DFT results

formula; space group; case; lab value; method; remark; result
chalcopyrite-type zinc tin antimonide; -; (110) facet, 6.7 Å thick film; bulk ZnSnSb2 (I-42d): band gap 0.4 eV; HSEsol; -; calculated direct gap E_g,dir 0.729 eV
Co2B; I4/mcm; (101) surface, 4.8 Å film; -; LDA; -; work function 4.9 eV
rhombohedral GaAlP2; R3m, rhombohedral; -; -; RPBE; doubtful: it includes the strain energy of another functional's geometry; ΔH_f -0.5 eV/atom
tetragonal SrAl4; I4/mmm, tetragonal; Ge substitutional on Al (5-fold site), dopant: Ge, 12.5%; -; PBEsol; -; "a-axis length 4.443 angstrom; c-axis lattice parameter 10.99 angstrom; average distance from the impurity site to the 5 nearest atoms 2.646 angstrom; change in average atomic volume -0.758 %"
SnCdSeTe; R3m; Sb substituting for Sn, 1 in 7; -; rVV10; -; "a-axis length 4.348 angstrom; c-axis lattice parameter 21.13 angstrom; average distance from the impurity site to the 6 nearest atoms 3.082 angstrom; change in average atomic volume 0.169 %"
monoclinic Pb2SnS2Se; Cm, monoclinic; -; -; SevenNet-0 (machine-learned potential); -; lowest ω_opt(Γ) (< 0 if imaginary) 22.72 1/cm
Al3N2As; -; (100) film, roughly 10 angstroms thick, using the ordered phase's crystallographic axes; -; PBE; -; VBM depth below vacuum 5.2 eV
cubic TaNbCo4; F-43m, cubic; neutral Ta-on-Co antisite, 24-site supercell; -; PBE; -; "density of states within about 0.4 eV of the Fermi energy 1.401 states/eV per atom; maximum local spin moment 0.003 μB; spin polarisation of the electronic states near the Fermi level -0.86 %"
tetragonal TiWTe8; P422, tetragonal; (110) facet, 9.1 Å thick film; -; HSEsol; doubtful: the step to a band edge, which was taken from another method's bands, may not hold here; electron affinity 4.0 eV
hexagonal TaWS4; P-6m2, hexagonal; neutral W vacancy, 24-site supercell; -; PBE; -; density of states within about 0.4 eV of the Fermi energy 0.631 states/eV per atom
orthorhombic Ni3GeSi2; Pmmn, orthorhombic; (001) facet, 9.5 Å thick film; -; PBE; -; work function 4.1 eV
GeSnO4; P21/c; (001) surface, 5.1 Å film; -; PBE+D3; -; VBM depth below vacuum 7.4 eV